Tl4HgBr6 (P4/mnc): theory against experiment

Volume: calculated: r²SCAN+rVV10 30.99 Å³/atom | expt.: 32.29 Å³/atom (diffraction)